Simulation summary

intermetallic NiRu (P4/mmm) / DFT (PBE) / atomic volume 12.5 Å³ per atom
SiSn (P3m1) / GFN1-xTB (tight binding) / atomic volume 27.5 Å³ per atom
4H-zinc sulfide (P6₃mc) / DFT-LDA / atomic volume 19.0 Å³ per atom; vs experiment: volume 19.81 Å³/atom (4-layer polytype, diffraction)
potassium nickel gold germanide (K₄NiAu₆Ge₂) (R3̄m) / DFT (PBE) / atomic volume 26.4 Å³ per atom
LiMgAs (F-43m) / MS2 / atomic volume 19.5 Å³ per atom
barium lead hafnium oxide (BaPbHf₂O₆) (P4/mmm), biaxially strained by -0.8% in the (001) plane / DFT (r2SCAN) / atomic volume 14.2 Å³ per atom
WMoP₂Br₂ (P6̄m2), under 1 GPa / PBE+D3(BJ) / atomic volume 17.7 Å³ per atom
HgMnGaF6 (P321) / PBE+U / atomic volume 14.9 Å³ per atom
VZrCN (P4/mmm) / DFT (PBEsol) (remark: doubtful) / atomic volume 10.7 Å³ per atom
Sn₄Se₃S (Pm3̄m) / DFT (r2SCAN) / atomic volume 26.4 Å³ per atom
Ge₂InGaTe₅ (P3m1) / DFT-LDA / atomic volume 26.1 Å³ per atom
SrHF (F-43m), +0.75% biaxial strain in the (001) plane / PET-OMAD-S+D3(BJ) (machine-learned potential) / atomic volume 15.7 Å³ per atom
Ge2Sc2Te5 (P-3m1), P-3m1 order with 0% unlike pairs / rev-vdW-DF2 / atomic volume 27.6 Å³ per atom
Hg2ClI (I4mm) / SevenNet-0+D3(BJ) (machine-learned potential) / atomic volume 31.4 Å³ per atom
In2GaAlP4 (Pmm2) / PET-OMAD-S (machine-learned potential) / atomic volume 22.7 Å³ per atom
intermetallic CoCu (P4/mmm) / MEAM (force field) / atomic volume 11.6 Å³ per atom
magnesium germanium nitride (MgGeN₂) (R3m) / DFT-LDA / atomic volume 11.7 Å³ per atom
TaNb4P5 (P-6m2), +2% biaxial strain in the (0001) plane / PET-MAD-S 1.6 (machine-learned potential) / atomic volume 16.3 Å³ per atom
Mg₄PbP₂Sb₂ (P4/mmm) / MACE-MPA-0 (machine-learned potential) / atomic volume 27.4 Å³ per atom
Ga4ScAlN6 (Cm), -1.2% uniaxial strain along [001] / PET-MAD-S 1.6 (machine-learned potential) / atomic volume 11.6 Å³ per atom
barium tin oxide (BaSnO₂) (P4mm) / DFT-LDA / atomic volume 17.3 Å³ per atom
antifluorite beryllium carbide, -1.5% [110] uniaxial strain / DFT (PBE) / atomic volume 6.7 Å³ per atom; vs experiment: unstrained Be2C (Fm-3m): volume 6.77 Å³/atom (diffraction)
fluorite-type magnesium fluoride (Fm3̄m) / DFT (r2SCAN) / atomic volume 9.9 Å³ per atom; vs experiment: MgF2 (P42/mnm): volume 10.87 Å³/atom (diffraction)
aluminum vanadium oxide (AlVO₃) (Pm3̄m) / r²SCAN+rVV10 / atomic volume 9.2 Å³ per atom